We ran MGGAC on Au1 Cu1 Mg3 Y2 (No. 5) (ordered, space group C2) and found that its D(E) averaged from about 0.4 eV below to about 0.4 eV above E_F is 0.558 states/eV per atom.
In the lab, C1 F1 K1 O3 Sr1 (P-6m2) shows an optical gap of 6.36 eV (single crystal, UV transmission cut-off wavelength). We ran B3LYP on C1 F1 K1 O3 Sr1 (No. 187) and found that its calculated lowest direct bandgap is 6.198 eV.
We ran DFT-LDA on Au8 Cr1 (No. 139) and found that its net magnetization is 0.48 μB/atom.
When Cd1 Fe5 (No. 65) (lattice fixed to that of Fe₅Zn) is calculated with r²SCAN, the D(E) averaged from about 0.2 eV below to about 0.2 eV above E_F is 0.465 states/eV per atom, the spin polarization ratio near the Fermi energy is -33.06 % and the highest spin magnetic moment among all atomic sites is 2.698 μ_B.
When Ni13 Pd3 (No. 187) (at a pressure of 2.5 GPa) is calculated with HSE, the calculated band gap is 0.00 eV.
We ran PBEsol+U on Li2 Mo1 Se4 (No. 227) and found that its average volume per atom is 22.6 Å^3/atom.
We ran MGGAC on Co1 Fe1 Si1 (No. 156) (biaxial ε_∥ = -1%, (112̄0) plane) and found that its D(E) averaged from about 0.2 eV below to about 0.2 eV above E_F is 0.236 states/eV per atom, its spin polarization ratio near the Fermi energy is 86.89 % and its highest spin magnetic moment among all atomic sites is 2.917 μ_B.
When SiO2 (P6322) (-2.4% uniaxial strain along [11-20]) is calculated with r²SCAN, the median optical transition energy is 14.33 eV.